PuPt2In7 (I4/mmm): calculated and measured properties

Debye temperature
- calculated, r²SCAN: 208 K
- measured: 174 K (from a fit between 7 and 13 K, from the heat capacity, on a single crystal)

Band gap
- calculated, r²SCAN: 0.00 eV
- measured: 0 eV (a metal, no gap)